DFT results

LuScPtB₃C₃Bi (space group R3) / r2SCAN (remark: without spin-orbit coupling) / calculated band gap 0.0 eV
BaAg2SnTe4 (space group I222) / HSE06 (remark: without spin-orbit coupling) / calculated band gap 0.0 eV
wurtzite BeTe (space group P63mc), start: HSE06 / G₀W₀@HSE06 with spin-orbit coupling / calculated band gap 3.2 eV [expt.: BeTe (F-43m): band gap 2.8 eV (indirect)]
KBe₂AlO₄ (space group P3̄m1) / r2SCAN / calculated band gap 4.8 eV
Zn₄H₂SeBr₄ (space group Cmc2₁) / HSE06 / calculated band gap 4.3 eV
orthorhombic ZnGeN2 (space group Pna21) / HSE06 / calculated band gap 3.2 eV [expt.: band gap 3.2 eV (powder, diffuse reflectance at room temperature)]
Cs₂Cd₃Te₄ (space group P2/c) / r2SCAN+rVV10 / calculated band gap 2.1 eV [expt.: Cs2Cd3Te4 (Ibam): band gap 2.45 eV (single crystal, direct, undoped)]
(NH₄)₃CsGe₄Br₁₂ (space group R3) / HSE06 / calculated band gap 2.1 eV